First-principles data

compound, symmetry, system, theory, remark, result, experiment
Pb2HfZrO6, P4/mmm, pressurized to 16 GPa, DFT-PBEsol, -, theoretical smallest direct gap 2.386 eV, -
Sn2GeSi5, P-42m, -, DFT-r2SCAN, -, volume 23.8 Å³/atom, -
rock-salt SrO, Fm-3m, -, DFT-PBE, -, bulk modulus 84 GPa, bulk modulus 91.2 GPa
ZnInAlO4, Imma, -, DFT-r2SCAN, -, bulk modulus 175 GPa, -
Li4AsH, I4_1/a, -1.5% uniaxial strain parallel to [001], DFT-PBEsol, -, volume 14.7 Å³/atom, -
ScAlN2, P4/mmm, -, DFT (LDA), -, elastic constant C33 438.7 GPa; elastic constant C44 210.5 GPa, -
MoVS4, P-6m2, "(0001) biaxial strain, ε = +1%", rev-vdW-DF2, -, volume 17.7 Å³/atom, -
NbW3CrN5, P3m1, "(0001) biaxial strain, ε = -1%", DFT-PBE, -, lattice constant a 2.843 Å; lattice constant c 14.22 Å; density 12.78 g/cm³; mean distance to the nearest neighbour 2.151 Å; shortest distance from W to its first shell of neighbours 2.148 Å; longest distance from W to its first shell of neighbours 2.223 Å, -
iron monosilicide, Fm-3m, -, DFT-PBEsol, not the ground state, density 5.481 g/cm³; mean distance to the nearest neighbour 2.334 Å; lattice constant a 4.668 Å; shortest distance from Fe to another atom 2.334 Å, "FeSi (cubic, P213): density 6.09 g/cm³ (theoretical density)"
K2TaNbS6, Fm-3m, -, revPBE, -, theoretical band gap 0.00 eV, -
Ru2PtIrSi4, Pm, -, DFT-PBEsol, -, density of states within about 0.2 eV of the Fermi level 0.249 states/eV per atom, -
InGaO3, R3c, -, DFT-r2SCAN, -, hole mass (harmonic mean over directions) 1.545 m_e, -
Ru7Rh3, P-6m2, [1-100]–[0001] shear strain: +1.5%, DFT-PBEsol, -, density of states within about 0.2 eV of the Fermi level 0.975 states/eV per atom; energy relative to the unstrained cell 1.345 meV/atom; shear stress 2.134 GPa, -
Al2B4N3Sb3, Amm2, -, LAK, -, density of states within about 0.4 eV of the Fermi level 0.179 states/eV per atom, -
Cd2SSe, P-4m2, +3.6% shear strain between [100] and [001], PBE+D3(BJ), -, lowest optical phonon at the zone centre (negative if imaginary) 42.82 cm⁻¹, -
Ga2Al2PAs3, P-4m2, -1% biaxial strain in the (001) plane, DFT-r2SCAN, -, lattice constant a 3.939 Å; lattice constant c 11.32 Å; density 4.245 g/cm³; mean distance to the nearest neighbour 2.419 Å; shortest distance from Al to its first shell of neighbours 2.388 Å; longest distance from Al to its first shell of neighbours 2.438 Å, -
Sn2Ge3Te5, C2/m, -, vdW-DF, -, formation energy -0.20 eV/atom, -
In2CO, P3m1, -, DFT-r2SCAN, -, volume 16.5 Å³/atom, -
SnGe7, Pmm2, -, PBEsol+D3(BJ), -, volume 23.9 Å³/atom, -
YAl5N6, P-3m1, -, DFT (LDA), -, formation energy -1.58 eV/atom, -
TaCr2MoN4, Pmm2, -, SevenNet-0 (machine-learned potential), -, lowest optical phonon at the zone centre (negative if imaginary) 72.95 cm⁻¹, -
Cd4HgS5, Imm2, -, HSE06+D3(BJ), -, theoretical band gap 1.76 eV, -
SnGe3, P3m1, [1-100]–[0001] shear strain: +3%, rev-vdW-DF2, -, density of states within about 0.2 eV of the Fermi level 0.098 states/eV per atom; energy relative to the unstrained cell 1.982 meV/atom; shear stress 0.779 GPa, -
Sb2Fe2P3Cl3, Pmm2, -, DFT-PBEsol, -, formation energy -0.06 eV/atom, -
Li2ZrWO6, R3, "(0001) biaxial strain, ε_∥ = -4.5%, ε_⊥ = 0", DFT-PBE, doubtful, mean electron effective mass 1.56 m_e, -
Mg4GeSiO8, P3m1, -0.8% uniaxial strain parallel to [0001], HSE06@PBE, -, theoretical smallest direct gap 5.968 eV, -
Mo2SSe3, P-3m1, "P-3m1 ordering, 20% unlike pairs", PBE+D3(BJ), -, volume 19.1 Å³/atom, -
TiSiC2, P3m1, -, DFT-PBEsol, -, mean electron effective mass 0.89 m_e, -
Cu3Au-type Pt3In, -, -, DFT-PBEsol, -, bulk modulus 229 GPa, -
Mg3Cu3P4, P-43m, lattice parameters set to Mg3Cu3As4 values, PBEsol+D3, -, density of states within about 0.2 eV of the Fermi level 0.584 states/eV per atom, -
perovskite SrTaNO2, I4/mcm, -, MACE-MPA-0 (machine-learned potential), -, volume 13.4 Å³/atom, -
HfZr2CN2, P3m1, -, DFT-r2SCAN, -, volume 12.2 Å³/atom, -